Sn2AuNi3 [P6/mmm] by PBEsol (remark: without LO-TO splitting) => highest zone-center phonon 262 cm⁻¹
AgAuCaMg [F-43m] by PET-OMat-S (machine-learned potential) (remark: without LO-TO splitting) => highest zone-center phonon 208 cm⁻¹
Mg3K2SiP4 [C222] by PET-OMat-S (machine-learned potential) (remark: without LO-TO splitting) => highest zone-center phonon 415 cm⁻¹
Au2CdSnS3Se [Cm], on the lattice of Ag2CdSnS3Se by r2SCAN (remark: without LO-TO splitting) => highest zone-center phonon 356 cm⁻¹
Ni2CuGa [I-4m2] by PBEsol (remark: without LO-TO splitting) => highest zone-center phonon 270 cm⁻¹
Ni5Co [P4/mmm], uniaxial strain ε = +0.8% along [110] by MACE-MPA-0 (machine-learned potential) (remark: without LO-TO splitting) => highest zone-center phonon 264 cm⁻¹
Zn4HfAl [P6/mmm] by PET-OMAD-S (machine-learned potential) (remark: without LO-TO splitting) => highest zone-center phonon 288 cm⁻¹
AlB2-type calcium disilicide by BLYP (remark: without LO-TO splitting) => highest zone-center phonon 356 cm⁻¹; vs measured: CaSi2 (layered Zintl phase, R-3m): highest zone-centre phonon = 415 cm⁻¹ (powder, Raman spectroscopy)